DFT results

Formula	Space group	Method	Superconducting transition temperature from anisotropic Eliashberg theory with the r2SCAN functional [K]	observed
AcZn2	Imma	anisotropic Eliashberg theory in r2SCAN	6.4	-
Nb6Zr	R-3, no. 148	anisotropic Eliashberg theory in r2SCAN	19.4	Nb6Zr (phase not stated): superconducting temperature = 10.8 K
Re2Tm	P63/mmc, no. 194	anisotropic Eliashberg theory in r2SCAN	3.9	-
WRhPd	Imm2	anisotropic Eliashberg theory in r2SCAN	1.1	-
Al6YZr	P4/mmm, no. 123	anisotropic Eliashberg theory in r2SCAN	0.0	-
Ba2Pt2Au	Immm	anisotropic Eliashberg theory in r2SCAN	0.3	-
BeNi2Si	Fm-3m, no. 225	anisotropic Eliashberg theory in r2SCAN	0.7	-
In4LiSe5	I4/m, no. 87	anisotropic Eliashberg theory in r2SCAN	5.0	-
Be8CoGa	R-3m, no. 166	anisotropic Eliashberg theory in r2SCAN	1.4	-
AsGaV6	F4132, no. 210	anisotropic Eliashberg theory in r2SCAN	22.1	-
CN2NbTi2	P63mc, no. 186	anisotropic Eliashberg theory in r2SCAN	17.4	-
BiHg2Ra4Sn	P4/mmm, no. 123	anisotropic Eliashberg theory in r2SCAN	0.3	-
InNb2Ta2	I4/mmm, no. 139	anisotropic Eliashberg theory in r2SCAN	2.2	-
AsGeV6	Pm-3, no. 200	anisotropic Eliashberg theory in r2SCAN	14.3	-
Pt6SnTi	Fm-3m, no. 225	anisotropic Eliashberg theory in r2SCAN	0.0	-
Ir3Si2	P-3m1, no. 164	anisotropic Eliashberg theory in r2SCAN	0.0	-
Ti6SiC4	Cmcm	anisotropic Eliashberg theory in r2SCAN	0.0	-
CHf2Tl	P63/mmc, no. 194	anisotropic Eliashberg theory in r2SCAN	0.0	-
B2HoOs	Pnma, no. 62	anisotropic Eliashberg theory in r2SCAN	4.1	-
rock-salt ScSe	Fm-3m	anisotropic Eliashberg theory in r2SCAN	10.8	-
Bi2Nd	Cmce, no. 64	anisotropic Eliashberg theory in r2SCAN	0.1	-
B2CLaPt2	I4/mmm, no. 139	anisotropic Eliashberg theory in r2SCAN	12.1	superconducting temperature = 10.5 K
MoNb4Sn2Ti	P-4m2, no. 115	anisotropic Eliashberg theory in r2SCAN	24.2	-
BSn3Th5	P63/mcm, no. 193	anisotropic Eliashberg theory in r2SCAN	1.7	-